Formula & Space group & Case & Functional & Remark & net magnetic moment μ [μB/atom] & measured \\
\hline
PdCo & R$\bar{3}$m & +2.25% uniaxial strain along [0001] & GGA-PBEsol & - & 1.1 & unstrained PdCo (Fm-3m): saturation moment per atom = 1.16 μB (extrapolated to 0 K and infinite field, magnetic induction) \\
NiPtCoFe$_3$ & P3m1 & -2.25% biaxial strain in the (0001) plane & DFT-LDA & - & 1.4 & - \\
SnVS$_4$ & - & freestanding sheet & GGA-PBEsol & - & 0.1 & - \\
FeMnBa$_2$O$_6$ & P4/mmm & +2% biaxial strain in the (001) plane & r²SCAN & - & 0.7 & - \\
ordered Ba$_{0.5}$Ca$_{0.5}$CrO$_3$ & P4/mmm & -3% biaxial strain in the (001) plane & r²SCAN & not the ground state; doubtful & 0.4 & - \\
LaTm & P$\bar{6}$m2 & +2.25% shear strain between [1-100] and [11-20] & GGA-PBE & - & 0.6 & - \\
VSnSe4 & P-3m1 & +2% uniaxial strain along [11-20], other dimensions held & PBE+D3(BJ) & - & 0.2 & - \\
NiFePBr & P3m1 & - & GGA-PBEsol & - & 0.1 & - \\
Ni & Fm-3m & - & SCAN & - & 0.7 & saturation moment per atom = 0.61 μB (fcc, 0 K) \\
VHfO$_4$ & Pmc2$_1$ & +1% uniaxial strain along [001] & GGA-PBE & - & 0.2 & - \\
CuVSSe & Pmm2 & -0.5% biaxial strain in the (001) plane & DFT-LDA & - & 0.5 & - \\
MnCdTe$_2$ & I$\bar{4}$2d & - & DFT-LDA & not the ground state & 1.2 & - \\
TaFeCa$_2$O$_6$ & P4/mmm & - & GGA-PBE & - & 0.3 & - \\
Ni$_5$PtFeMn & P4/mmm & - & BLYP & - & 1.2 & - \\
Fe$_2$LuO$_4$ & R$\bar{3}$m & spins ferromagnetic & optB88-vdW & - & 1.3 & Fe2LuO4 (R-3m): net moment = 0.414 μB/atom (a saturated moment, from the magnetisation) \\
Ni$_6$PtMn & P4/mmm & - & r²SCAN & - & 1.0 & - \\
TiAg & Pm-3m & on the lattice of LuAg & DFT-LDA & - & 0.6 & - \\
PdCo$_2$Mn & P4mm & - & LDA (VWN) & - & 1.8 & - \\
V$_3$TiO$_8$ & P2/m & at 15 GPa & vdW-DF-C09 & - & 0.2 & - \\
VZr$_2$N & P6$_3$/mmc & on the lattice of Zr2AlN & GGA-PBE & - & 0.4 & - \\
rutile vanadium(IV) oxide & P4$_2$/mnm & - & revTPSS & - & 0.3 & - \\
hedenbergite (FeCaSi$_2$O$_6$) & - & -1.5% uniaxial strain along [001] & GGA-PBEsol & - & 0.4 & - \\
ZnMnTe$_2$ & R$\bar{3}$m & +2.4% uniaxial strain along [0001] & r²SCAN & - & 1.1 & - \\
gadolinium manganite (GdMnO$_3$) & R$\bar{3}$c & - & GGA-PBE & not the ground state & 2.2 & - \\